First-principles data

DFT (r2SCAN) run on trigonal PbNb2O6 (lead metaniobate) in P-31m, no. 162 finished: theoretical E_gap = 2.47 eV
PET-MAD-S 1.6 (machine-learned potential) run on tetragonal AlB2N2P in I-4m2, no. 119 finished: E_form = -0.71 eV atom⁻¹
DFT (PBEsol) run on TiTaNbC3 in I4mm finished: lattice parameter a = 3.115 Å, lattice parameter c = 13.18 Å, density = 9.291 g/cc, mean NN distance = 2.161 Å
PBEsol on HSE06 bands + spin-orbit coupling run on tetragonal ordered ZnS0.5Te0.5 in P-4m2, no. 115 finished: orientation-averaged electron mobility at 300 K = 524.7 cm2/V·s, electron mobility in the ab plane at 300 K = 501.9 cm2/V·s, electron mobility along the c axis at 300 K = 570.4 cm2/V·s, μ_p at 300 K (isotropic average) = 184.7 cm2/V·s, μ_h in the basal plane at 300 K = 224.1 cm2/V·s, hole drift mobility μ_p (∥ c, T = 300 K) = 105.8 cm2/V·s
DFT-LDA run on trigonal Al2InN3 in P-3m1, no. 164, at the lattice parameters of Sc2InN3 finished: theoretical E_gap = 1.08 eV
DFT (PBE) run on zinc-blende beryllium selenide finished: cell volume per atom = 17.4 Å³/atom
AM05 run on NiB in Cmcm, -3.6% biaxial strain in the (100) plane finished: N(E) within ~0.2 eV of E_F = 0.298 states/eV per atom, average Fermi velocity = 4.265 10⁵ m/s, E_strain = 27.45 meV per atom, mean in-plane normal stress in the tension-positive convention = -17.00 GPa
DFT (PBE) run on trigonal C2MoTa3 in P3m1, no. 156 finished: N(E) within ~0.2 eV of E_F = 0.302 states/eV per atom
DFT-LDA run on half-Heusler GeNiTi (remark: without LO-TO splitting) finished: highest-frequency Γ mode without LO–TO splitting = 298 cm^-1
TASK run on rhombohedral InNaSe2 in R-3m, no. 166, at the lattice parameters of NaInS2 finished: orientationally averaged effective hole mass (harmonic average) = 0.624 m₀
DFT (PBEsol) run on wurtzite GaN in P63mc, -2.25% biaxial strain in the (0001) plane finished: cell volume per atom = 11.0 Å³/atom [measured: unstrained GaN (P63mc): volume 11.52 Å³/atom (diffraction)]
DFT (PBE) run on B2 CuPd in Pm-3m, no. 221, under biaxial strain of +1.5% in the (110) plane (remark: doubtful) finished: N(E) within ~0.2 eV of E_F = 0.674 states/eV per atom, mean in-plane normal stress in the tension-positive convention = 3.650 GPa